Calculated properties

PBEsol gives Ag₂Ni₃Sn₂ (space group Cm) (under biaxial strain of -1.5% in the (010) plane) a first-shell Ag bond distance (max.) of 3.172 angstrom and an ε⊥ (normal to the (010) plane) of 1.888 %. PBEsol+D3(BJ) gives SnSi₂O₆ (space group C2) a me* of 0.55 m₀. In experiments on ZnTe (P63mc), the band gap is 2.3 eV (nanostructure, micro-photoluminescence of single nanowires at room temperature). PBE+D3(BJ) predicts that hexagonal zinc telluride (space group P6₃mc) (under biaxial strain of +1.5% in the (0001) plane) has a theoretical bandgap of 1.3 eV. PBEsol predicts that Li2CdZnP2 (space group R3m) (remark: doubtful) has a mean high-frequency relative permittivity of 10.59 and an orientationally averaged refractive index in the long-wavelength limit of 3.255. rigid-ion Morse (force field) gives Zn₂SnGeO₆ (space group R3) a lowest q = 0 optical phonon frequency ν_opt (minus sign if imaginary) of 133.4 cm⁻¹. r2SCAN predicts that sodium hydrogen selenate (NaHSeO₄) (space group P2₁/c) (uniaxially strained by +1.2% along [001]) has a first-shell O bond distance (max.) of 1.648 angstrom and a ⟨ε⊥⟩ of -0.346 %. PBEsol gives orthorhombic iron(II) disulfide (remark: doubtful) a hole conductivity effective mass (directional harmonic mean) of 0.847 m₀. MACE-MPA-0 (machine-learned potential) predicts that VMo3N4 (space group P-3m1) has a polycrystalline shear modulus in the Voigt-Reuss-Hill approximation of 188.2 GPa, an E_Hill of 489.1 GPa, a second-order elastic constant C11 of 625.0 GPa, a second-order elastic constant C12 of 281.1 GPa, a second-order elastic constant C13 of 265.6 GPa and a second-order elastic constant C33 of 799.9 GPa. MACE-MPA-0 (machine-learned potential) gives Cs₂MoTlF₆ (space group Fm3̄m) a K0 of 26 GPa. LDA predicts that K5SnAs3 (space group P21/c) (+0.5% biaxial strain in the (001) plane) has a theoretical minimum direct band gap of 0.555 eV. r2SCAN predicts that Ge₃Hf₃N₈ (space group P6̄) has a me* of 0.33 m₀. GFN1-xTB (tight binding) predicts that rock-salt indium nitride (+1.5% (001) biaxial strain, out-of-plane dimension fixed) has a ΔE vs. the undeformed cell of 6.890 meV per atom and an average in-plane stress (tensile positive) of 4.476 GPa.